Within GGA-PBEsol, Ti4O (titanium oxide) [Pm-3m, no. 221] is found to have an atomic volume of 13.9 Å^3/atom.

Within GGA-PBEsol, ZnPbSn2P3Sb [P1] is found to have an atomic volume of 26.7 Å^3/atom.

Ba2S2Te2Zr [I4/mmm, no. 139] was studied in MGGAC, where its computed electronic band gap equals 0.54 eV.

Be2MgS2Se [Cc, no. 9] ([001] axis strained by +2.4%, remaining dimensions unchanged) was studied in GGA-PBEsol, where its total energy per atom referenced to zero strain equals 3.883 meV per atom and its stress along the uniaxial loading direction (positive for tension) equals 2.902 GPa.

PbSn2HgTe4 (lead tin mercury telluride) [P2/m, no. 10] was studied in LDA, where its atomic volume equals 29.9 Å^3/atom.

M'-yttrium tantalate [P2/c, no. 13] ((100) in-plane biaxial strain of +2%, no out-of-plane cell relaxation) was studied in HSE, where its computed electronic band gap equals 5.73 eV. Experimentally, YTaO4 (P2/c) has an optical gap of 5.1 eV (at an unstated temperature, from absorption and luminescence, on a powder).

the V-Mo compound VMo4 [R-3m, no. 166] was studied in PET-OMat-S (machine-learned potential), where its lowest zone-center optical phonon frequency (negative if imaginary) equals 202.6 1/cm.

Within MS1, the Hf-Cu-Ga-Al compound HfCuGaAl [Pmmm, no. 47] is found to have an average DOS within approximately ±0.2 eV of the Fermi level of 0.324 states/eV per atom and a mean carrier speed at the Fermi energy of 6.629 10⁵ m/s.

Hg3S4TeZn2 [R3m, no. 160] was studied in Stillinger-Weber (force field) (remark: without LO-TO splitting), where its ω_max(Γ) equals 436 1/cm.

Bi2GeTe4 [R-3m, no. 166] (ε_[0001] = -1.5%, uniaxial) was studied in r2SCAN+rVV10, where its lowest zone-center optical phonon frequency (negative if imaginary) equals 26.78 1/cm.

Within GGA-PBEsol, K2TiF4Cl2 [C2/m] is found to have a mean high-frequency relative permittivity of 2.640 and an isotropically averaged refractive index n(λ → ∞) of 1.625.

Within r2SCAN+rVV10, In3AlN4 (indium aluminum nitride) [P-43m, no. 215] is found to have an atomic volume of 14.1 Å^3/atom.

Cu2HgSeSiTe3 [Cm, no. 8] (ε_[100] = -3.6%, uniaxial) was studied in r²SCAN, where its lowest zone-center optical phonon frequency (negative if imaginary) equals 35.35 1/cm.

indium vanadate [Cmcm, no. 63] was studied in evGW0@r2SCAN, where its computed electronic band gap equals 5.73 eV.

Sc2GaAlN4 [P4/mmm] was studied in BEEF-vdW, where its atomic volume equals 10.5 Å^3/atom.

Within SevenNet-l3i5 (machine-learned potential), the Pt-Au compound Pt3Au2 [P-3m1, no. 164] is found to have a formation energy of 0.05 eV/atom.